N12-SX gives As₄S₃O [P1, No. 1] ((001) biaxial strain, ε = -3%) a computed smallest direct gap of 1.727 eV.
r²SCAN+D3(BJ) gives HfCdAu₂Se₂Te₂ [Fmm2, No. 42] (at the lattice parameters of Ag₂CdHfSe₂Te₂) a computed smallest direct gap of 0.860 eV.
hybrid DFT (HSE06) predicts that HgCd₄S₄Te [Imm2, No. 44] has a computed smallest direct gap of 1.095 eV.
AM05 gives SrGe₂Br₅Cl [Cm, No. 8] a computed smallest direct gap of 2.740 eV.
hybrid DFT (HSE06) predicts that AgScSe₂ [P2/m, No. 10] has a computed smallest direct gap of 2.121 eV.
DFT (r2SCAN) predicts that γ-TaNO ((100) biaxial strain, ε = +2.4%) has a computed smallest direct gap of 2.630 eV. Experiment gives unstrained TaNO (C2/m) a smallest direct gap of 2.59 eV (powder, optical).
DD-PBE0 predicts that GaAuTi [F-43m, No. 216] (at the lattice parameters of HfAuGa) has a computed smallest direct gap of 0.941 eV.
HISS+SOC gives Zn₃Cd₂Se₃Te₂ [R3m, No. 160] a computed smallest direct gap of 0.941 eV and a reciprocal of the direction-averaged inverse hole effective mass of 0.286 m0.